DFT results

* NbMoS₄, 2D sheet, -0.75% uniaxial strain in its plane, at right angles to a shortest lattice vector: DFT (PBEsol) computed band gap 0.00 eV
* LuTaO4 [P-4m2]: r2SCAN meta-GGA computed band gap 2.54 eV
* ordered Cd₀.₂₅Zn₀.₇₅Se [P3m1, #156]: PBE+D3 computed band gap 1.00 eV; vs experiment: Cd0.25Zn0.75Se (alloy, F-43m): band gap = 2.46 eV (film, 15 K, photoluminescence)
* Ga₂NP [P6̄m2, #187], on the lattice of Al2NP: SCAN computed band gap 0.00 eV
* KRb₃Ni₂O₄ [Amm2, #38], +2.4% biaxial strain in the (001) plane: r2SCAN meta-GGA computed band gap 1.90 eV
* tetragonal potassium antimony hexafluoride [P4₂/mcm, #132]: HSE06@PBE computed band gap 7.51 eV
* In2GaP3 [P3m1]: DFT (PBE) computed band gap 0.63 eV
* Co₂PtAl [Pmmm, #47], -0.8% biaxial strain in the (100) plane: DFT (PBE) computed band gap 0.00 eV